DFT results

Compound	Space group	Case	lab value	Method	Remark	Result
Ti$_2$SrPbO$_6$	P4mm	-	-	PBEsol	-	mass density 6.724 g/cm3; mean nearest-neighbour distance 2.055 Å; length of lattice vector a 3.898 Å; lattice parameter c 7.907 Å; mean Pb-site bond distance (CN = 12) 2.791 Å
Sn$_2$ZnCdO$_6$	R3	-	-	SevenNet-l3i5 (machine-learned potential)	without LO-TO splitting	top zone-centre optical mode 581 cm⁻¹
AlRhCu	P3m1	-	-	PBEsol	-	E$_f$ -0.27 eV per atom
YBiAl2O6	R32	-	-	PBE	-	mass density 6.927 g/cm3; mean nearest-neighbour distance 1.999 Å; length of lattice vector a 5.363 Å; lattice parameter c 12.93 Å; mean Y-site bond distance (CN = 12) 2.678 Å
HfGe$_3$O$_8$	Cmmm	biaxial ε$_∥$ = -1.2%, (001) plane	-	PBEsol	-	energy difference ΔE with respect to the unstrained lattice 3.714 meV per atom; average in-plane stress (tensile positive) -4.582 GPa
Cd3Se2Te	P3m1	+1% biaxial strain in the (0001) plane	-	MACE-MPA-0+D3(BJ) (machine-learned potential)	-	cell volume per atom 31.3 Å3/atom
Ba2SrTi3O9	Pm	+2.4% biaxial strain in the (001) plane, other dimensions held	-	r2SCAN	-	effective mass of electrons 0.86 m₀
AgPt$_2$IrMo$_4$	Pmm2	biaxial ε$_∥$ = -0.75%, (001) plane	-	PBE	-	cell volume per atom 15.3 Å3/atom
VMoN2	P-3m1	-	-	PBE	-	cell volume per atom 9.4 Å3/atom
BAlSb$_2$	P$\bar{4}$m2	uniaxial strain ∥ [110]: +2.4%	-	PBE	-	energy difference ΔE with respect to the unstrained lattice 3.162 meV per atom; σ (uniaxial, tension positive) 1.847 GPa
PtTiS$_2$Se$_2$	P2/m	-	-	PBE+D3(BJ)	-	mass density 6.510 g/cm3; mean nearest-neighbour distance 2.457 Å; length of lattice vector a 5.682 Å; cell length b 3.546 Å; lattice parameter c 5.903 Å; lattice parameter β (conventional cell) 94.18 °
hexagonal nickel sulphide	-	biaxial ε$_∥$ = +1%, (0001) plane	unstrained NiS (hexagonal NiAs-type, low-temperature phase, P63/mmc): band gap = 0.15 eV (single crystal, optical reflectivity)	rSCAN	-	calculated energy gap 0.00 eV